DFT results

Task: estimate the r2SCAN result for Cd2B2SiO7 [No. 113].
Answer: crystal density 5.350 g/cm3, average nearest-neighbor distance 1.631 angstrom, a-axis length 7.084 angstrom, lattice parameter c 4.781 angstrom and average of the 8 shortest interatomic distances from the Cd site 2.422 angstrom

Task: estimate the HSE06 result for lead metavanadate (PbV2O6) [No. 162].
Answer: crystal density 5.889 g/cm3, average nearest-neighbor distance 1.932 angstrom, a-axis length 4.963 angstrom, lattice parameter c 5.354 angstrom and average of the 6 shortest interatomic distances from the Pb site 2.544 angstrom
In experiments on PbV2O6 (Pnma), the density is 5.88 g/cm³.

Q: What does r2SCAN+rVV10 give for WSe2F2 [No. 63]?
A: The crystal density is 5.549 g/cm3, the lattice parameter c is 7.812 angstrom and the mean first-shell distance ⟨R⟩ for the Se site is 2.243 angstrom.

Q: What does HSE06 give for Mg2SnS4 (magnesium tin sulfide) [No. 121]?
A: The crystal density is 2.750 g/cm3, the average nearest-neighbor distance is 2.410 angstrom, the a-axis length is 5.825 angstrom, the lattice parameter c is 10.52 angstrom and the average of the 3 shortest interatomic distances from the S site is 2.435 angstrom.
In experiments on Mg2SnS4 (orthorhombic, Pnma), the density is 3.237 g/cm³ (single crystal, calculated from X-ray cell).

Task: estimate the PBEsol result for intermetallic Ti5WPt4 [No. 123].
Answer: crystal density 13.01 g/cm3, average nearest-neighbor distance 2.706 angstrom, a-axis length 3.266 angstrom, lattice parameter c 14.41 angstrom and average of the 8 shortest interatomic distances from the Pt site 2.722 angstrom

Q: What does r2SCAN give for KGaC2O6 [R-3]?
A: The crystal density is 3.193 g/cm3, the average nearest-neighbor distance is 1.499 angstrom, the a-axis length is 4.762 angstrom, the lattice parameter c is 18.18 angstrom and the average of the 6 shortest interatomic distances from the Ga site is 1.975 angstrom.

Q: What does PBEsol give for Ba3Ce4O9 (barium cerium oxide) [No. 146]?
A: The crystal density is 6.394 g/cm3, the average nearest-neighbor distance is 2.358 angstrom, the a-axis length is 6.214 angstrom, the lattice parameter c is 26.01 angstrom and the mean first-shell distance ⟨R⟩ for the Ce site is 2.324 angstrom.

Q: What does r2SCAN give for cubic CsSnCl3 [Pm-3m]?
A: The crystal density is 3.453 g/cm3, the average nearest-neighbor distance is 3.012 angstrom, the a-axis length is 5.563 angstrom and the average of the 6 shortest interatomic distances from the Sn site is 2.782 angstrom.
In experiments on it, a = 5.589 Å (powder XRD). In experiments on CsSnCl3 (monoclinic, P21/c), the density is 3.45 g/cm³ (single crystal, directly measured density).

Q: What does r2SCAN give for ZrB12 [Fm-3m]?
A: The crystal density is 3.634 g/cm3, the average nearest-neighbor distance is 1.762 angstrom, the a-axis length is 7.392 angstrom and the average of the 24 shortest interatomic distances from the Zr site is 2.745 angstrom.
Measurements on it find a density of 3.63 g/cm³ (cubic, from X-rays) and a = 7.408 Å (cubic).

Q: What does r2SCAN give for Sr2Cu2GaGe3 (strontium copper gallium germanide) [No. 38]?
A: The crystal density is 5.902 g/cm3, the average nearest-neighbor distance is 2.681 angstrom, the a-axis length is 4.218 angstrom, the cell length b is 4.410 angstrom, the lattice parameter c is 17.84 angstrom and the average of the 3 shortest interatomic distances from the Ga site is 2.494 angstrom.

Task: estimate the r2SCAN result for Hf4CO [I41md].
Answer: crystal density 13.04 g/cm3, average nearest-neighbor distance 2.234 angstrom, a-axis length 7.588 angstrom, lattice parameter c 6.564 angstrom and shortest distance between hafnium and a neighbouring atom 2.233 angstrom

Q: What does PBEsol give for LiAgGeN2 [No. 115]?
A: The crystal density is 6.037 g/cm3, the average nearest-neighbor distance is 2.016 angstrom, the a-axis length is 3.382 angstrom, the lattice parameter c is 5.181 angstrom and the average of the 4 shortest interatomic distances from the Ge site is 1.926 angstrom.